Computed values

Formula, Space group, System, Functional, Remark, Result, observed
ClFeNaO₆, "P312, No. 149", -, DFT-PBEsol, -, volume 11.0 Å^3/atom, -
Cd2Hg2S3Se, Amm2, -, PET-MAD-S 1.6 (machine-learned potential), -, Hill shear modulus 13.40 GPa; polycrystalline Young's modulus (Hill) 37.11 GPa; Poisson's ratio (Voigt–Reuss–Hill average) 0.385; polycrystalline longitudinal elastic wave velocity vl 3.386 km/s; polycrystalline transverse sound velocity 1.465 km/s; Debye temperature (elastic) 165.0 K, -
GaOPZn, "Pca2₁, No. 29", -, hybrid DFT (HSE06), without LO-TO splitting, top zone-centre optical mode 503 1/cm, -
GeHfO₇SiSn, "P1, No. 1", -, r2SCAN+rVV10, doubtful: it includes the strain energy of another functional's geometry, formation energy per atom -2.63 eV atom⁻¹, -
Al5PAs4, I-4m2, -, GFN1-xTB (tight binding), -, elastic stiffness coefficient c44 40.04 GPa; Poisson's ratio (Voigt–Reuss–Hill average) 0.309; empirical-model Hv 4.481 GPa; polycrystalline longitudinal elastic wave velocity vl 5.473 km/s; polycrystalline transverse sound velocity 2.879 km/s; Debye temperature (elastic) 344.2 K, -
Si₅Sn, "P3m1, No. 156", -, GFN1-xTB (tight binding), -, Hill shear modulus 35.00 GPa; polycrystalline Young's modulus (Hill) 91.08 GPa; elastic stiffness coefficient c11 124.6 GPa; elastic stiffness coefficient c12 51.69 GPa; elastic stiffness coefficient c13 45.93 GPa; elastic stiffness coefficient c33 151.5 GPa, -
Ba₂FHI₂, "P-4m2, No. 115", -, DD-r2SCANH, -, calculated smallest valence-to-conduction band gap at the same k-point 5.610 eV, -
Al₂GaN₃, "Immm, No. 71", at 4 GPa, hybrid DFT (HSE06), -, calculated Eg 4.25 eV, "Al2GaN3 (alloy, P63mc): band gap 4.87 eV (film, optical transmittance and reflectance)"
CaInAlGe2, P3m1, -, r2SCAN+SOC, -, volume 23.4 Å^3/atom, -
wurtzite boron monophosphide, "P6₃mc, No. 186", -1% biaxial strain in the (0001) plane, GFN1-xTB (tight binding), -, elastic strain energy 3.283 meV per atom; mean in-plane normal stress in the tension-positive convention -4.478 GPa, -
MoNiAu2, P4mm, -, DFT-PBEsol, -, (ρλ)_avg over directions 9.219 10⁻¹⁶ Ω m²; in-plane ρλ product 8.105 10⁻¹⁶ Ω m²; c-axis resistivity scaling figure of merit (ρ0λ) 12.71 10⁻¹⁶ Ω m²; Poisson's ratio (Voigt–Reuss–Hill average) 0.364; polycrystalline longitudinal elastic wave velocity vl 4.373 km/s; polycrystalline transverse sound velocity 2.021 km/s, -
AlBN₂, "Pm, No. 6", +1% uniaxial strain along [100], r2SCAN+rVV10, -, longest N bond length in the first coordination shell 1.607 Å; average transverse strain -0.086 %, -